Within r²SCAN, AlGeSi2Ti2 in Amm2 is found to have a volume per atom of 14.9 A^3/atom. Within r²SCAN, Mg5Y in P2_1/m is found to have a volume per atom of 24.2 A^3/atom. Within r²SCAN, InKSb4Ta3 in P6/mmm is found to have a volume per atom of 29.8 A^3/atom. Cu2O9V4 in C2/c was studied in r2SCAN+U, where its volume per atom equals 10.1 A^3/atom. Within HSE06, B1 rubidium iodide is found to have a volume per atom of 51.7 A^3/atom. When RbI (Fm-3m) is measured, the volume is 49.47 Å³/atom (diffraction). Within r²SCAN, Ge3Hf3Pd in C2/m is found to have a volume per atom of 17.7 A^3/atom. PdZr2AsTe2 in R-3m was studied in r²SCAN, where its volume per atom equals 22.5 A^3/atom. Within r2SCANh, MgBeGeO4 in Pnma is found to have a volume per atom of 9.1 A^3/atom. Within r²SCAN, GdNb2O6 in P-1 is found to have a volume per atom of 13.8 A^3/atom. KS4 in C2 was studied in r2SCAN+rVV10, where its volume per atom equals 27.5 A^3/atom. MgPtV2O8 in C2/m was studied in r2SCAN+U, where its volume per atom equals 12.2 A^3/atom. F5GdKLi in P2_1/c was studied in r²SCAN, where its volume per atom equals 14.0 A^3/atom. InMgS4Sc in P2/c was studied in r2SCAN+rVV10, where its volume per atom equals 21.9 A^3/atom. CeZr2N4 in Pnma was studied in r²SCAN, where its volume per atom equals 13.0 A^3/atom. Ni2PbV in Cmmm was studied in r²SCAN, where its volume per atom equals 16.6 A^3/atom. Within r2SCAN+rVV10, PbSe2O5 in C2/c is found to have a volume per atom of 16.6 A^3/atom. Experimentally, PbSe2O5 (P21/c) has a volume of 15.58 Å³/atom (295 K, diffraction). La2Si in Pnma was studied in r²SCAN, where its volume per atom equals 30.3 A^3/atom. Within r²SCAN, Sc3Pd4Sn in Im-3m is found to have a volume per atom of 17.8 A^3/atom. Pt12Th in I4/mmm was studied in PBEsol, where its volume per atom equals 16.6 A^3/atom. Within r2SCAN+rVV10, F16SeW3 in P-1 is found to have a volume per atom of 15.2 A^3/atom. Within HSE06, B4C15Si12 in I-43m is found to have a volume per atom of 10.0 A^3/atom. Cl4K2Ti in Pbam was studied in r2SCAN+U, where its volume per atom equals 27.7 A^3/atom. Within r²SCAN, Ti2TaGe2C2 in P-3m1 is found to have a volume per atom of 13.5 A^3/atom. AlLi3S4V in P2_1/m was studied in r2SCAN+rVV10, where its volume per atom equals 17.4 A^3/atom.